{"compound": "tetragonal Mn3Ga", "system": "uniaxially strained by -1% along [001]", "method": "LDA", "total magnetic moment per atom [Bohr magnetons per atom]": 0.46, "experiment": "unstrained Mn3Ga (D0_22, I4/mmm): saturation moment per atom 0.1 μB"}
{"compound": "monoclinic K3LaTb2S6", "space_group": "C2/m", "method": "r²SCAN", "total magnetic moment per atom [Bohr magnetons per atom]": 1.00}
{"compound": "tetragonal YMn2SiP", "space_group": "I4mm", "method": "HSE06", "total magnetic moment per atom [Bohr magnetons per atom]": 1.43}
{"compound": "tetragonal Ni7Al", "space_group": "I4/mmm", "system": "(100) biaxial strain, ε = +0.75%", "method": "HSE06", "total magnetic moment per atom [Bohr magnetons per atom]": 0.63}
{"compound": "tetragonal FePdCu2", "space_group": "P4mm", "system": "uniaxially strained by -2% along [100]", "method": "GGA-PBEsol", "total magnetic moment per atom [Bohr magnetons per atom]": 0.73}
{"compound": "L12 MnNi3", "space_group": "Pm-3m", "system": "+0.8% biaxial strain in the (001) plane", "method": "HSE12s", "remark": "doubtful: the cell isn't fully relaxed", "total magnetic moment per atom [Bohr magnetons per atom]": 1.66, "experiment": "unstrained MnNi3 (Cu3Au(L1_2) type, ordered, Pm-3m): saturation moment per atom 1.1 μB (extrapolated to 0 K, highest reported value)"}
{"compound": "tetragonal MnRh2Al3", "space_group": "P4/mmm", "system": "(001) biaxial strain, ε = -1.5%", "method": "GGA-PBEsol", "total magnetic moment per atom [Bohr magnetons per atom]": 0.28}
{"compound": "tetragonal CoAl2Cu", "space_group": "P4/mmm", "method": "HISS", "total magnetic moment per atom [Bohr magnetons per atom]": 0.26}
{"compound": "orthorhombic FeAs2O", "space_group": "Pmc2_1", "system": "uniaxially strained by -1.2% along [100]", "method": "HSE06+D3(BJ)", "total magnetic moment per atom [Bohr magnetons per atom]": 0.00}
{"compound": "Fe9Ge", "space_group": "C2/m", "method": "HISS", "total magnetic moment per atom [Bohr magnetons per atom]": 2.49}
{"compound": "tetragonal Mn2RuAl2Ga", "space_group": "I4mm", "method": "GGA-PBEsol", "total magnetic moment per atom [Bohr magnetons per atom]": 0.70}
{"compound": "rhombohedral FrOsF6", "space_group": "R-3", "method": "SCAN+rVV10", "total magnetic moment per atom [Bohr magnetons per atom]": 0.38}
{"compound": "tetragonal BaCrNiAs2", "space_group": "I-4m2", "system": "(100) biaxial strain, ε = +3.6%", "method": "LDA", "total magnetic moment per atom [Bohr magnetons per atom]": 0.40}
{"compound": "monoclinic Ba3IrO6", "space_group": "C2/m", "method": "optPBE-vdW", "remark": "not the ground state", "total magnetic moment per atom [Bohr magnetons per atom]": 0.30}
{"compound": "tetragonal TiCuZn", "space_group": "P4mm", "system": "using the TiRhZn cell parameters", "method": "GGA-PBEsol", "total magnetic moment per atom [Bohr magnetons per atom]": 0.10}
{"compound": "hexagonal FeGe", "method": "WC", "total magnetic moment per atom [Bohr magnetons per atom]": 0.69, "experiment": "FeGe (cubic B20, P213): saturation moment per atom 0.5 μB"}
{"compound": "monoclinic Na2AuCoO4", "space_group": "Pm", "method": "mBEEF", "total magnetic moment per atom [Bohr magnetons per atom]": 0.00}
{"compound": "trigonal VMoSSe3", "space_group": "P3m1", "system": "using the NbMoSSe3 cell parameters", "method": "optB88-vdW", "total magnetic moment per atom [Bohr magnetons per atom]": 0.15}
{"compound": "tetragonal Rb2VF4", "space_group": "I4/mmm", "method": "WC", "total magnetic moment per atom [Bohr magnetons per atom]": 0.00}
{"compound": "L10 MnPd", "space_group": "P4/mmm", "system": "uniaxially strained by -2.25% along [110]", "method": "TM", "total magnetic moment per atom [Bohr magnetons per atom]": 0.00}
{"compound": "rhombohedral LaBiTiAlO6", "space_group": "R3", "method": "TPSS", "total magnetic moment per atom [Bohr magnetons per atom]": 0.10}
{"compound": "TaNiAl", "space_group": "P-6m2", "system": "on the lattice of TaNiGa", "method": "HSE06", "total magnetic moment per atom [Bohr magnetons per atom]": 0.14}
{"compound": "trigonal NbMoSe3Te", "space_group": "P3m1", "method": "vdW-DF-cx", "total magnetic moment per atom [Bohr magnetons per atom]": 0.00}
{"compound": "NdIr2", "space_group": "Fd-3m", "method": "PBEsol+SOC", "total magnetic moment per atom [Bohr magnetons per atom]": 0.98, "experiment": "saturation moment per atom 0.533 μB (MgCu2 type, 0 K)"}
{"compound": "cubic MoGa3", "space_group": "Pm-3m", "method": "HSE06", "total magnetic moment per atom [Bohr magnetons per atom]": 0.45}
{"compound": "tetragonal YMnRuSi2", "space_group": "I-4m2", "method": "HISS", "total magnetic moment per atom [Bohr magnetons per atom]": 0.62}
{"compound": "orthorhombic CuSiO3", "space_group": "Pmma", "method": "rMS-RPBEl", "remark": "not the ground state", "total magnetic moment per atom [Bohr magnetons per atom]": 0.20}
{"compound": "VGe2I6", "space_group": "C2/m", "method": "LDA", "total magnetic moment per atom [Bohr magnetons per atom]": 0.33}
{"compound": "trigonal Fe2Co3Ge", "space_group": "P-3m1", "system": "uniaxially strained by -3% along [0001], zero transverse strain", "method": "HSE06", "total magnetic moment per atom [Bohr magnetons per atom]": 1.83}
{"compound": "Rb4RuO4", "space_group": "C2/m", "system": "+2.25% shear strain between [100] and [010]", "method": "WC", "total magnetic moment per atom [Bohr magnetons per atom]": 0.22}
{"compound": "orthorhombic PrIrPt", "space_group": "Imma", "method": "HSE06", "total magnetic moment per atom [Bohr magnetons per atom]": 0.69}
{"compound": "L12 Fe3Ge", "system": "(001) biaxial strain, ε = +0.8%", "method": "r²SCAN", "total magnetic moment per atom [Bohr magnetons per atom]": 1.97, "experiment": "unstrained Fe3Ge (cubic, Pm-3m): saturation moment per atom 1.65 μB"}